| Formula | Space group | Case | Method | Result | expt. |
|---|---|---|---|---|---|
| Ga5PAs3Sb | R3m, #160 | - | hybrid DFT (HSE06) | computed minimum direct band gap 0.511 eV | - |
| CdHgZn2Se4 | P3m1 | at 2 GPa | DD-r2SCANH | computed minimum direct band gap 1.406 eV | - |
| Na2CdSTe | P3m1, #156 | under +1.12% shear between [1-100] and [0001] | mBJ | computed minimum direct band gap 2.574 eV | - |
| calcium dicarbide-II | C2/c, #15 | - | SCAN | computed minimum direct band gap 3.001 eV | - |
| Hf3S3SeTe2 | P31m, #157 | under +1.12% shear between [11-20] and [0001] | r2SCAN+SOC | computed minimum direct band gap 0.984 eV | - |
| BeZn2O3 | Imm2, #44 | - | PBE0 | computed minimum direct band gap 4.262 eV | - |
| TiIrZnAl | F-43m | - | evGW@r2SCAN | computed minimum direct band gap 1.133 eV | - |
| Cu2ZnI4 | I-42m, #121 | [100] axis strained uniaxially by +1% | hybrid DFT (HSE06) | computed minimum direct band gap 3.089 eV | Cu2ZnI4 (I-42m): band gap = 3.1 eV (film, optical absorption) |
| Be2Cd2STe3 | Pmm2 | - | hybrid DFT (HSE06) | computed minimum direct band gap 1.933 eV | - |
| KCd2AlS4 | I-42m | - | DFT (r2SCAN) | computed minimum direct band gap 1.883 eV | - |
| anti-Ruddlesden–Popper Ca4As2O | - | lattice fixed to that of Ca4P2O | hybrid DFT (HSE06) | computed minimum direct band gap 2.215 eV | - |
| CaO2 (calcium dioxide) | Cmcm, #63 | under biaxial strain of +1.5% in the (001) plane | hybrid DFT (HSE06) | computed minimum direct band gap 4.947 eV; ΔE vs. the undeformed cell 2.364 meV/atom; ⟨σ∥⟩ (tension positive) 2.026 GPa | - |
| ordered MgS0.25Te0.75 | P3m1, #156 | - | hybrid DFT (HSE06) | computed minimum direct band gap 2.706 eV; direction-averaged hole mass mh (harmonic mean) 0.529 m_e | - |
| Mg2CdZnO4 | R-3m, #166 | pressure: 5 GPa | revTPSS | computed minimum direct band gap 1.945 eV | - |
| KRhS2 | R-3m, #166 | - | GW (G0W0 from r2SCAN) | computed minimum direct band gap 0.676 eV | - |
| ordered ZnS0.5Te0.5 | P-4m2, #115 | [001] axis strained uniaxially by +0.8% | DFT (PBEsol) | computed minimum direct band gap 0.853 eV | - |